Simulation summary

| formula | space group | system | lab value | functional | average volume per atom [Å³/atom] |
|---|---|---|---|---|---|
| Cu$_{2}$NiZn | P4/mmm, No. 123 | - | volume 12.01 Å³/atom (diffraction) | RPBE | 12 |
| S$_{8}$Ti$_{3}$Zr | Cmmm, No. 65 | - | - | DFT (PBE) | 21 |
| Sc6Cr8Rh7Ga8 | Fm-3m | - | - | DFT (PBE) | 16 |
| AlBrCuN | I2$_{1}$2$_{1}$2$_{1}$, No. 24 | - | - | DFT (PBEsol) | 16 |
| Sb2Se3 | Pnma | - | volume 27.09 Å³/atom (diffraction) | SevenNet-l3i5+D3(BJ) (machine-learned potential) | 26 |
| CoRh2Ni3Al6 | Pmm2 | - | - | DFT (PBEsol) | 12 |
| BaO$_{3}$Ti | Amm2, No. 38 | +3% (001) biaxial strain | unstrained BaO3Ti (Amm2): volume 12.85 Å³/atom (diffraction) | DFT (PBEsol) | 13 |
| AgAuMg$_{6}$ | P4/mmm, No. 123 | P4/mmm-ordered, unlike-pair fraction 33% | - | DFT (PBEsol) | 19 |
| Al$_{2}$NiTa | I4/mmm, No. 139 | P = 3 GPa | - | optB88-vdW | 15 |
| AsGa$_{3}$NP | P3m1, No. 156 | +2.4% (11$\bar{2}$0) biaxial strain | - | DFT (PBE) | 19 |
| Al$_{2}$CaO$_{6}$Sr | P4/mmm, No. 123 | uniaxial [001] strain of -0.75% | - | DFT (PBE) | 11 |
| Br$_{2}$Cu | P4/mmm, No. 123 | - | Br2Cu (C2/m): volume 25.58 Å³/atom (293 K, diffraction) | DFT-LDA | 27 |